- GeSi2O6 (#5), +1.5% equibiaxial strain in (001): rigid-ion Morse (force field) cell volume per atom 14.1 Å3/atom
- Sr2TiSnO6 (#87), uniaxial [100] strain of +0.8%: rigid-ion Morse (force field) (remark: doubtful: this method may have relaxed the cell to another structure than the given one) cell volume per atom 12.8 Å3/atom
- FeSe (Fm-3m), at 3 GPa: r2SCAN density of states within about 0.2 eV of the Fermi energy 1.523 states/eV per atom, ⟨vF⟩ 2.064 10⁵ m/s, spin polarization around the Fermi energy -74.19 %, largest single-site spin moment (m_max) 3.531 Bohr magnetons
- MoCrTe6 (#225): PBE heat of formation 0.41 eV/atom
- LiCuCl2 (#123): PBE minimum optical phonon frequency ω_min at the Γ point (imaginary modes negative) 14.41 1/cm
- ZrHf2TiS8 (C222), +3% uniaxial strain along [001]: PBE computed direct gap Eg,dir 0.178 eV
- Cd2AsBr (#156): SevenNet-0 (machine-learned potential) cell volume per atom 33.0 Å3/atom
- Zn2SSe (Pmn21): HSE06@PBE computed direct gap Eg,dir 2.711 eV
- BaSrO2 (R-3m), -4.5% biaxial strain in the (0001) plane, other dimensions held: WC direction-averaged hole mass mh (harmonic mean) 1.093 m0, E_strained − E_unstrained 54.50 meV atom⁻¹, half-trace of the in-plane stress tensor (compression negative) -11.47 GPa
- MnBr2, sheet, +1.5% biaxial strain in its plane: PBE largest single-site spin moment (m_max) 4.452 Bohr magnetons, E_strained − E_unstrained 2.435 meV atom⁻¹, mean normal membrane stress (tension positive) 0.579 N/m
- CsFe4O5F (C2/m): PBE+U heat of formation -1.45 eV/atom
- L12 NbZn3 (#221): PBEsol computed band gap 0.00 eV
- Y2O3 (yttria) (#167), -0.8% equibiaxial strain in (11-20): PBE cell volume per atom 14.6 Å3/atom [measured: unstrained Y2O3 (Ia-3): volume = 14.87 Å³/atom (diffraction)]
- CsRbLi4Cl6 (#12): HSE06@PBE computed band gap 6.42 eV
- W3MoO12 (#75): PW91+U (remark: doubtful) electron effective mass m* 0.28 m0
- SnSi5C6 (#156), -2.4% equibiaxial strain in (0001): HSE06@PBE computed direct gap Eg,dir 3.051 eV
- BiSbSeTe2 (#11), +0.8% equibiaxial strain in (010): PBE+D3(BJ) (remark: without LO-TO splitting) highest optical phonon frequency at Γ 170 1/cm
- A15 V3Pb (Pm-3n), +0.8% uniaxial strain along [111]: SCAN density of states within about 0.2 eV of the Fermi energy 1.136 states/eV per atom
- SnGeO4 (#113): rigid-ion Morse (force field) cell volume per atom 10.6 Å3/atom
- Ni4TiPbO8 (#216), at the lattice parameters of Ni4TiGeO8: r2SCAN largest single-site spin moment (m_max) 1.596 Bohr magnetons
- B3 zinc(II) oxide: LDA (remark: without LO-TO splitting) highest optical phonon frequency at Γ 402 1/cm [measured: ZnO (P63mc): highest zone-centre phonon = 552 cm⁻¹ (the silent B1 mode, at 10 K, by inelastic neutron scattering, on a single crystal)]
- HgSb3 (#221): PET-OMAD-S (machine-learned potential) (remark: without LO-TO splitting) highest optical phonon frequency at Γ 97 1/cm
- CaAl2HfO6 (R32): PBE electron effective mass m* 0.71 m0
- Li2NiO2 (#71): HSEsol computed band gap 3.69 eV